DFT results

## B2 W0.5Mo0.5
r²SCAN results
lattice parameter along the a axis: 3.159 Å

## CuAg2O in C2/m
BEEF-vdW results
density of electronic states g(E) within roughly 0.4 eV on either side of the Fermi level: 0.339 states/eV per atom
ΔH_mix relative to Ag3O (P-31m) and Cu3O (P-31m): 8.286 meV per atom

## Ge4Ir in P3_121, no. 152, Bi dopant on an Ir site, on 1 of 6 sublattice sites
PBEsol results
density of electronic states g(E) within roughly 0.4 eV on either side of the Fermi level: 0.307 states/eV per atom

## Ni2Al9 in P2_1/c, monoclinic, mercury substituting for aluminum (HgAl) (site 5 of 5), 1/36 substitution
LDA results
remark: doubtful: it includes the strain energy of another functional's geometry
ΔE_sub: 0.53 eV

## fergusonite LaNbO4 in C2/c, monoclinic, yttrium substituting for lanthanum (YLa), 1/4 substitution
HSE06 results
calculated largest eigenvalue gap in the neighborhood of the Fermi level: 5.265 eV
calculated HOMO-LUMO gap: 5.265 eV
lab value: undoped LaNbO4 (monoclinic fergusonite, C2/c): band gap = 4.35 eV (powder, UV-vis diffuse reflectance)

## Cu3AsS4 in P-43m, neutral As-on-S antisite, 32-atom cell, from the pure elements
BEEF-vdW results
remark: doubtful: it includes the strain energy of another functional's geometry
defect formation energy: 1.18 eV

## BaCaCdAsBi in Cmc2_1, orthorhombic, (010) facet, d_slab = 9.3 Å
r²SCAN results
mean nearest-neighbour distance: 3.001 Å
extent of the slab's atomic coordinates along the surface normal: 6.633 Å
shortest interatomic distance: 2.882 Å

## ordered In0.25Al0.75P in R3m, rhombohedral, neutral vacant phosphorus site (VP) (site 3 of 4), simulation box of 32 atoms
r²SCAN results
remark: doubtful: the moment doesn't fit the electron count, so bands are partly filled on this k-mesh
net μ_spin per cell: 0.778 Bohr magnetons
largest on-site spin moment: 0.073 Bohr magnetons

## 6H-BaRuO3, arsenic substituting for oxygen (AsO) (site 1 of 2), 1/18 substitution
optB88-vdW results
density of electronic states g(E) within roughly 0.4 eV on either side of the Fermi level: 0.673 states/eV per atom

## Rh3Co7 in P-6m2, hexagonal, zinc substituting for cobalt (ZnCo) (site 3 of 4), 14.3% Zn doping
r²SCAN results
density of electronic states g(E) within roughly 0.4 eV on either side of the Fermi level: 0.793 states/eV per atom
spin polarisation of the electronic states near the Fermi level: -50.03 %
net μ_spin per cell: 12.5 Bohr magnetons
largest on-site spin moment: 1.965 Bohr magnetons

## In6AlP7 in R3m, rhombohedral
PET-MAD-S 1.6 (machine-learned potential) results
compression modulus: 66 GPa

## MnCo2Al, thin (110)-oriented layer, ca. 10 Å thick, outermost aluminum exchanged for silicon
HSE06 results
remark: doubtful
WF: 4.56 eV

## ScZr3Sn2 in P-4m2, tetragonal, neutral vacant tin site (VSn), simulation box of 24 atoms
r²SCAN results
average outward displacement of the defect's nearest neighbors: -0.040 Å
maximum atomic displacement in the host lattice: 0.245 Å

## La4AuAg2Ga in R-3m, rhombohedral, (10-10) facet, d_slab = 6.1 Å
r²SCAN results
surface energy σ: 0.88 J m⁻²

## Cd7HgS7Se in R3m, neutral Cu interstitial, 48-atom cell, from the pure elements
PBEsol results
remark: doubtful
defect formation energy: 1.36 eV

## GdCu2Ge2 in I4/mmm, tetragonal, (100) facet, d_slab = 6.0 Å
HSE06 results
remark: doubtful: it includes the strain energy of another functional's geometry
surface energy σ: 1.53 J m⁻²

## Cs3F2Cl in P-3m1
SevenNet-l3i5 (machine-learned potential) results
formation energy from the elements: -2.43 eV per atom

## Hf3GeO8 in I-42m, tetragonal, lutetium substituting for hafnium (LuHf) (8-fold site), 1/12 substitution
r2SCAN+D3(BJ) results
remark: doubtful: the moment doesn't fit the electron count, so bands are partly filled on this k-mesh
net μ_spin per cell: 0.891 Bohr magnetons
largest on-site spin moment: 0.073 Bohr magnetons

## FeCoGa2 in P4/mmm, tetragonal, neutral vacant gallium site (VGa), 32-atom simulation cell, with respect to the elemental phases
PBEsol results
defect formation energy: 2.54 eV

## Pd2Ni3GeSi3 in Amm2, orthorhombic, (010) facet, d_slab = 5.4 Å
HSE06 results
WF: 4.81 eV

## MgCu6O8 in Fm-3m, cubic, neutral vacant oxygen site (VO), 30-atom simulation cell, with respect to the elemental phases
r²SCAN results
defect formation energy: 2.15 eV

## V5S4 in I4/m, P substituting for S, 1 in 12
PBEsol results
density of electronic states g(E) within roughly 0.4 eV on either side of the Fermi level: 0.608 states/eV per atom

## Ba8Au2P2TeSeS2 in Pm
r²SCAN results
electron effective mass m*: 1.00 mₑ

## CaAu2GaAl in P4/nmm, tetragonal, neutral vacant aluminum site (VAl), simulation box of 30 atoms
HSE06 results
density of electronic states g(E) within roughly 0.4 eV on either side of the Fermi level: 0.367 states/eV per atom

## Mg4Pd5Cu in P4/mmm, tetragonal
r²SCAN results
volume per atom: 15.1 Å³ per atom

## Sc3ZnGa3Ge2 in P-62m, hexagonal, (10-10) facet, d_slab = 11.8 Å
r2SCAN+D3(BJ) results
WF: 3.38 eV

## Ag2InBSe4 in I-4, tetragonal, bismuth substituting for selenium (BiSe), 1/16 substitution
r2SCAN+D3(BJ)-ATM results
net μ_spin per cell: 1 Bohr magnetons

## Cu2HgSnSe3Te in Cm, monoclinic
WC results
density of electronic states g(E) within roughly 0.4 eV on either side of the Fermi level: 0.162 states/eV per atom

## Zn4RuO6 in R-3c
SevenNet-l3i5 (machine-learned potential) results
compression modulus: 117 GPa

## VTa2NbC4 in I-4m2, tetragonal, neutral vacant niobium site (Va_Nb), simulation box of 32 atoms
r²SCAN results
density of electronic states g(E) within roughly 0.4 eV on either side of the Fermi level: 0.348 states/eV per atom

## In2AlPSb2 in I-4m2, tetragonal, silicon substituting for aluminum (SiAl), 1/5 substitution
HSE06 results
remark: doubtful: it includes the strain energy of another functional's geometry
ΔE_sub: 1.88 eV

## Cs6K4CuAgSb4 in P2/m, monoclinic
PBE0 results
calculated band gap Eg: 2.18 eV